Computed values

Crystal & Symmetry & Case & Theory & Result & lab value \\
\hline
TaNb₂N₃ & R32 & -3% biaxial strain in the (0001) plane & PBEsol & lattice constant a 4.925 Å; c-axis lattice parameter 8.691 Å; theoretical density 11.15 g/cm^3; average nearest-neighbor distance ⟨dNN⟩ 2.186 Å; minimum first-shell coordination distance d_min of Nb 2.188 Å; longest Nb bond length in the first coordination shell 2.195 Å & - \\
GeO2 & C2 & - & PBEsol & mean atomic volume 19.7 Å³ per atom & GeO2 (P42/mnm): volume 9.23 Å³/atom (diffraction) \\
GeSi₂N₄ & P2₁/m & -1% biaxial strain in the (001) plane & PBEsol & lattice constant a 7.688 Å; b lattice parameter 2.946 Å; c-axis lattice parameter 7.833 Å; theoretical density 3.965 g/cm^3; average nearest-neighbor distance ⟨dNN⟩ 1.749 Å; minimum first-shell coordination distance d_min of Si 1.731 Å & - \\
Ni₆As₂P & P6̄ & +0.75% biaxial strain in the (0001) plane & PBEsol & E(ε) − E(0) 0.869 meV/atom; mean in-plane stress σ∥ (positive = tensile) 1.566 GPa & - \\
In2PAs & P-4m2 & - & MACE-MPA-0 (machine-learned potential) & mean atomic volume 28.1 Å³ per atom & - \\
GdYTe2 & P-6m2 & - & PBEsol & net spin moment 2.09 μ_B/atom & - \\
LiInO₂ & I4₁/amd & at 5 GPa & HSE06@PBE & calculated lowest direct bandgap 4.287 eV & - \\
NiAs-type CrSb & P6₃/mmc & - & r2SCAN & net spin moment 1.54 μ_B/atom & - \\
MnO & R3̄m & -3% biaxial strain in the (0001) plane & PBE & net spin moment 0.00 μ_B/atom & - \\
La2YScO6 & Amm2 & - & r2SCAN & effective mass of electrons 1.04 m₀ & - \\
CoCuSn₂ & P3̄m1 & -0.5% biaxial strain in the (11-20) plane & r2SCAN & perpendicular strain ε⊥ along the (112̄0) normal 0.568 % & - \\
MnFeAs₂O₆ & Cm & - & PBE & mean atomic volume 13.4 Å³ per atom & - \\